DFT results

[r2SCAN+rVV10] LaGaTeO6 in P-31c: net spin moment = 0.00 Bohr magnetons per atom
[r2SCAN+rVV10] ZrCl4 (zirconium tetrachloride) in Pca21: heat of formation = -2.16 eV per atom; vs expt.: ZrCl4 (P2/c): formation enthalpy -980.5 kJ/mol (single crystal, 298 K)
[r²SCAN] AgCdGaSe3 in Cm, (010) surface: IP = 5.73 eV
[r2SCAN+rVV10] AgHg2BS4 in I-4, (110) surface: E_surf = 0.58 J m-2
[HSE06] MgGa2H8 in P-3m1: calculated band-gap energy = 4.87 eV
[r²SCAN] MgPd6Sb in P4/mmm, (001) surface: E_surf = 1.45 J m-2
[HSE06] PbAl2O4 (lead aluminate) in Ama2: cell volume per atom = 14.3 Å³ per atom; vs expt.: volume 14.14 Å³/atom (diffraction)
[PBEsol] L12 Ni3Ge: heat of formation = -0.34 eV per atom; vs expt.: formation enthalpy -0.303 eV/atom